[r²SCAN, from the Fermi surface] manganese iridium phosphide (Mn2Ir4P) (I4/mmm): mean plasma frequency = 3.89 eV
[GW (G0W0@r²SCAN)] α-ruthenium tetraphosphide, start: r²SCAN: calculated band gap = 1.26 eV [observed: band gap 0.38 eV (r, CdP4 type, powder, 300 to 500 K, thermal gap, twice the resistivity activation energy, resistivity vs temperature)]
[HSE] strontium nickel oxide (SrNiO2) (Cmcm): calculated band gap = 3.12 eV
[r²SCAN] LiSbO3 (lithium antimonate) (R3c): hole mass in the heaviest direction = 3.09 mₑ, holes' distance to the next band at their edge = 0.18 eV, least vertical distance from the electrons' band to the next, near its edge = 4.68 eV, holes' least distance to the next band, among the states near their edge = 0.00 eV
[Boltzmann equation in PET-MAD (on a structure that the potential relaxed and DFT didn't)] cristobalite-type germanium oxide (P41212), temperature: 300: mean lattice thermal conductivity at 300 K by the Boltzmann equation in a learned potential = 7.20 W/(m K), lattice thermal conductivity in its best direction at 300 K by the Boltzmann equation in a learned potential = 9.20 W/(m K), lattice thermal conductivity in its worst direction at 300 K by the Boltzmann equation in a learned potential = 6.20 W/(m K), ratio of the best direction's lattice thermal conductivity to the worst's at 300 K by the Boltzmann equation in a learned potential = 1.49, mean lattice thermal conductivity with one isotope of each element at 300 K by the Boltzmann equation in a learned potential = 7.30 W/(m K), mean width of the phonons, as a share of their frequency, at 300 K by the Boltzmann equation in a learned potential = 2.0 % [observed: GeO2 (P42/mnm): thermal conductivity 52.9 W/(m K) (film, 1100 nm, along c, 300 K, time-domain thermoreflectance)]
[HSE] RbHgGeF6 (C2/m): calculated band gap = 4.16 eV
[r²SCAN, from the optical spectrum] ScTe (P63/mmc), wavelength: 800, thickness: 10: plasma energy of the free electrons = 2.31 eV
[r²SCAN+rVV10] BaSiS3 (Pnma): volume = 24.1 Å³ per atom
[r²SCAN] Ca2YOF5 (P3m1): formation energy = -4.21 eV per atom
[GGA-PBEsol] calcium molybdenum oxide (CaMoO3) (Imma): density = 5.24 g/cm³, states at Fermi level = 0.47 per eV per atom [observed: CaMoO3 (perovskite type, Pnma): density 5.171 g/cm³ (X-ray cell volume)]
[r²SCAN+rVV10] Lu2C2Te (C2/m): formation energy = -0.85 eV per atom
[r²SCAN+rVV10, for the best-conducting or the mean polarisation] potassium yttrium iodide (KYI3) (P6322): photon energy at which transitions between bands give an ε2 of 1 for the best-conducting or the mean polarisation = 4.81 eV, energy of the lowest plasmon for the best-conducting or the mean polarisation = 1.65 eV